Calculated properties

With r2SCAN, we obtain for Sr₄NiCo₂O₉ (space group Cm) a largest site-resolved magnetic moment of 2.78 μB, a spontaneous magnetization of 0.00 T and a ferromagnetic stabilization energy relative to the lowest competing magnetic order of -3 meV per magnetic atom.
Calculations on Ca₄ScSbSe₄ (space group I4/m) with vdW-DF3-opt2 yield a magnetization M of 0.00 μ_B/atom.
With r²SCAN+U, we obtain for Ca₃Mn₂Ge₃O₁₂ garnet (space group I4₁/a) a formation energy of -2.50 eV/atom.
Calculations on Pt₂Te₃ (space group R3̄m) with r²SCAN+rVV10 yield a magnetization M of 0.00 μ_B/atom.
Calculations on BaCo₄Ge₄ (space group I4/m) (ISPIN = 1) with r2SCAN yield a formation energy of -0.13 eV/atom.
Calculations on LuCrF₅ (space group P4/m) with r²SCAN+U yield a largest site-resolved magnetic moment of 2.98 μB, a spontaneous magnetization of 0.00 T and a ferromagnetic stabilization energy relative to the lowest competing magnetic order of -10 meV per magnetic atom.
With PBE, we obtain for CaNiSb (space group P2₁3) a density ρ of 5.18 g/cm^3, an energy relative to the most stable decomposition products of 101 meV atom⁻¹, a cohesion energy of 3.69 eV/atom and a DOS at the Fermi level of 0.29 per eV per atom.
Experiment gives PbF2 (Pnma) a volume of 16.01 Å³/atom (diffraction). With HSE06, we obtain for alpha-PbF2 (space group Pnma) a volume of 16.6 Å^3/atom.
Experimentally, CuP2 (P21/c) has a density of 4.2 g/cm³ (CuP2 type, 298 K). With HSE06, we obtain for copper diphosphide (space group P2₁/c) a theoretical lowest direct bandgap of 1.60 eV, a density ρ of 4.29 g/cm^3 and an energy relative to the most stable decomposition products of -40 meV atom⁻¹.
Calculations on Si₃O₄BrCl₃ (space group C2) with r2SCAN yield a r2SCAN high-frequency relative permittivity of 2.05.
With PBE, we obtain for BaCaSc₂O₅ (space group P4/mmm) a formation energy of -3.17 eV/atom.
With r²SCAN+U, we obtain for CoBO₃ (space group P6₃22) (ISPIN = 1) a formation energy of -1.78 eV/atom.
With PBE, we obtain for CsPb (space group C2/c) a volume of 53.5 Å^3/atom.
Calculations on LiTl₃Br₆ (space group Fm3̄m) with r²SCAN+rVV10 yield a density ρ of 6.00 g/cm^3, an energy relative to the most stable decomposition products of 44 meV atom⁻¹ and a cohesion energy of 2.68 eV/atom.
Calculations on scheelite-type silver pertechnetate with PBE yield a magnetization M of 0.00 μ_B/atom.
Calculations on AlCrF₆ (space group Fm3̄m) with PBE yield a formation energy of -3.06 eV/atom.